DFT-PBEsol run on trigonal Zr₃CN₂ (P3̄m1, no. 164), -0.75% (112̄0) biaxial strain finished: DOS within ~0.2 eV of EF = 0.300 states/eV per atom, E_strain = 2.287 meV per atom, average of the two in-plane principal stresses (tension taken as positive) = -4.028 GPa
PET-OMat-S (machine-learned potential) run on FeSi-type RuSi (P213), +1.5% uniaxial strain along [111] finished: E_strain = 2.905 meV per atom, applied uniaxial stress (σ > 0 for tension) = 4.517 GPa
DFT-PBEsol run on rhombohedral NaInO₂ (sodium indate) (R3̄m, no. 166), under uniaxial strain of +2% in the [112̄0] direction, other dimensions fixed (remark: doubtful) finished: directionally averaged hole effective mass (harmonic mean) = 1.635 mₑ
DFT-PBEsol run on tetragonal MnBaPAs (I4/mmm, no. 139), at p = 1 GPa finished: lattice parameter along the a axis = 3.892 angstrom, cell parameter along the c axis = 22.99 angstrom, ρ = 5.686 g/cc, average nearest-neighbor distance ⟨dNN⟩ = 2.674 angstrom, shortest bond length from Mn to its first coordination sphere = 2.324 angstrom, maximum distance from Mn to its first-shell neighbors = 2.324 angstrom
DFT (r2SCAN) run on orthorhombic BiLiTeO₆ (Imma, no. 74), +1% (001) biaxial strain finished: computed direct band gap = 0.763 eV
DFT-PBEsol run on TiV2 (Fd-3m) finished: minimum optical phonon frequency ω_min at the Γ point (imaginary modes negative) = -118.5 1/cm
PBE+U run on Na5Cr2Ni4O12 (P-1) finished: enthalpy of formation = -1.61 eV/atom
GFN1-xTB (tight binding) run on 4H-silicon carbide (P6₃mc, no. 186), -3% (0001) biaxial strain finished: cell volume per atom = 10.8 Å^3/atom [expt.: unstrained SiC (27-layer polytype, R3m): volume 10.34 Å³/atom (diffraction)]
DFT-PBEsol run on In2GaAlO6 (Cm), +1.5% biaxial strain in the (001) plane finished: maximum distance from In to its first-shell neighbors = 2.291 angstrom, ε⊥ (normal to the (001) plane) = -1.290 %
DFT-PBE run on trigonal WSiC₂ (P3m1, no. 156) finished: DOS within ~0.2 eV of EF = 0.265 states/eV per atom, Fermi-surface average of vF = 4.670 10⁵ m/s, Hill shear modulus = 115.7 GPa, aggregate Young's modulus Y (VRH) = 296.3 GPa, elastic stiffness constant C11 = 406.5 GPa, elastic stiffness constant C12 = 126.4 GPa
Tersoff (force field) run on SiGe (P-6m2) (remark: without LO-TO splitting) finished: highest phonon wavenumber at q = 0 (without LO–TO splitting) = 507 1/cm [expt.: Si0.5Ge0.5 (diamond-type random alloy, Fd-3m): highest zone-centre phonon 490 cm⁻¹ (film, 300 K, Raman scattering)]
DFT-PBEsol run on GeP (germanium phosphide), 2D sheet, +2.4% equibiaxial in-plane strain finished: ionisation energy = 5.66 eV
DFT-PBE run on TaNb4N5 (C2/m) finished: cell volume per atom = 10.8 Å^3/atom
PET-OMat-S (machine-learned potential) run on orthorhombic NiSi (nickel monosilicide) (Pmmn, no. 59) (remark: without LO-TO splitting) finished: highest phonon wavenumber at q = 0 (without LO–TO splitting) = 412 1/cm [expt.: NiSi (Pnma): highest zone-centre phonon 398 cm⁻¹ (film, Raman scattering at room temperature)]
DFT-PBEsol run on CaBSnN (P4/nmm) finished: enthalpy of formation = -0.40 eV/atom
DFT-PBEsol run on LaTaO2S2 (R-3m) finished: cell volume per atom = 15.6 Å^3/atom